rhombohedral LaGaO$_{3}$, substitutional Be impurity at the Ga site, 1/6 substitution
functional: evGW0@r²SCAN
calculated widest gap near the Fermi level: 3.660 eV
calculated gap between filled and empty levels: 1.915 eV
experiment: undoped LaGaO3 (Pnma): band gap = 4.4 eV

Al$_{2}$PSb in No. 122
functional: hybrid DFT (HSE06)
lattice constant a: 5.823 Å
lattice constant c: 11.55 Å

barium gallium aluminum telluride BaGaAlTe$_{4}$ in No. 125, (100) surface, thickness t = 12.6 Å
functional: r²SCAN+D4
calculated smallest direct gap: 1.790 eV

intermetallic V$_{3}$Mn$_{2}$Al$_{2}$ in No. 166, neutral Al monovacancy, 28-atom host supercell
functional: DFT (r2SCAN)
remark: doubtful
largest shift of a host atom: 0.167 Å

Zr7C3N4 in Cm, B substituting for C (site 2 of 3), 1 in 9
functional: DFT (r2SCAN)
lattice constant a: 5.698 Å
lattice constant b: 3.289 Å
lattice constant c: 18.89 Å
mean distance from the doped site to its 6 nearest neighbours: 2.342 Å
change in volume per atom: 0.575 %

hafnium zirconium nitride HfZr$_{2}$N in No. 166, (11$\bar{2}$0) surface, thickness t = 6.4 Å
functional: DFT-PBEsol
density of states within about 0.2 eV of the Fermi level: 1.179 states/eV per atom

intermetallic Mo$_{6}$Ag(010) slab in No. 69, thickness t = 4.4 Å
functional: BEEF-vdW
density of states within about 0.2 eV of the Fermi level: 0.996 states/eV per atom

zirconium tantalum sulfide Zr$_{4}$TaS$_{10}$ in No. 12
functional: r²SCAN+D3(BJ)
volume: 21.9 Å³ per atom

MgCu4P2 in P42/mnm
functional: DFT-PBEsol
elastic constant C33: 184.5 GPa
elastic constant C44: 53.34 GPa
Poisson's ratio (Hill average): 0.327
longitudinal speed of sound in a polycrystal: 5.584 km/s
transverse speed of sound in a polycrystal: 2.834 km/s
elastic Debye temperature: 398.9 K

intermetallic Ta$_{2}$RuCo$_{3}$ in No. 194, neutral Ru monovacancy, 36-atom host supercell
functional: PBEsol+DMFT
largest lasting moment of a d shell in the paramagnet: 0.387 μB
largest instantaneous moment of a d shell: 1.521 μB

IrNi in R-3m, Cu substituting for Ni, 1 in 16
functional: DFT (r2SCAN)
lattice constant a: 2.655 Å
lattice constant c: 12.38 Å
mean distance from the doped site to its 12 nearest neighbours: 2.625 Å
change in volume per atom: 0.289 %

CaHg2 in P6/mmm, neutral Hg vacancy, 36-atom cell, Hg-rich
functional: DFT-PBEsol
formation energy: 1.30 eV

gallium carbide Ga$_{4}$C$_{3}$ in No. 12
functional: DFT-PBEsol
remark: doubtful: two programs disagree under PBEsol
median energy of the optical transitions: 4.551 eV

calcium lanthanum zirconium oxide CaLa$_{2}$ZrO$_{6}$ in No. 148, (11$\bar{2}$0) surface, thickness t = 6.0 Å
functional: HISS+SOC
calculated smallest direct gap: 5.213 eV

HfSi2, (0001) film, about 11 Å thick
functional: DFT (r2SCAN)
density of states within about 0.2 eV of the Fermi level: 0.361 states/eV per atom

yttrium bismuth selenide Y$_{5}$Bi$_{4}$Se in No. 87, (100) surface, thickness t = 19.4 Å
functional: HISS
work function: 3.43 eV

intermetallic CrAl(110) slab in No. 129, thickness t = 12.6 Å
functional: HSEsol
calculated band gap: 0.00 eV

magnesium mercury zinc telluride MgHgZnTe$_{3}$ in No. 8, (010) surface, thickness t = 8.9 Å
functional: r²SCAN+D4
electron affinity: 3.59 eV

calcium indium silicide Ca$_{5}$InSi$_{2}$ in No. 69, neutral Ca-on-In antisite, 32-atom supercell, referenced to the pure elements
functional: hybrid DFT (HSE06)
remark: doubtful: it includes the strain energy of another functional's geometry
formation energy: 2.27 eV

aluminum hafnium zirconium carbide Al$_{4}$HfZr$_{2}$C$_{6}$ in No. 166, neutral Zr self-interstitial, 52-atom host supercell
functional: optB88-vdW
density of states within about 0.4 eV of the Fermi level: 0.074 states/eV per atom

Ge$_{3}$Se$_{5}$O in No. 1
functional: SevenNet-0 (machine-learned potential)
volume: 26.7 Å³ per atom

Zr2Ni3Sn2 in R3m
functional: DFT-PBEsol
density of states within about 0.4 eV of the Fermi level: 0.539 states/eV per atom

In$_{3}$Al$_{2}$N$_{2}$P$_{3}$(100) slab in No. 44, thickness t = 7.5 Å
functional: DFT-PBEsol
surface energy: 0.82 J/m²

gallium aluminum telluride GaAl$_{2}$Te$_{3}$ in No. 12, 2D form, 1-layer
functional: rVV10
cleavage energy: 0.31 J/m²